Computed values

tetragonal Nb2Ni (P4/nmm)
functional: r²SCAN+rVV10
volume: 15.4 Å³/atom

tetragonal BaCuSeF (P4/nmm), (100) surface, 4.2 Å film
functional: HSE
ionization potential: 4.37 eV
observed: BaCuSeF (P4/nmm): ionisation energy = 5.17 eV (film, XPS/UPS)

Ba3SiO5 (I4/mcm), Pt substituting for Si, 1 in 4
functional: r²SCAN
lattice constant a: 7.312 Å
lattice constant c: 11.66 Å
mean distance from the doped site to its 4 nearest neighbours: 1.927 Å
change in volume per atom: 3.760 %

tetragonal KAgSe (P4/nmm), Va_K (q = 0), 24-atom cell
functional: r²SCAN
theoretical widest gap near the Fermi level: 1.042 eV
theoretical gap between filled and empty levels: 0.000 eV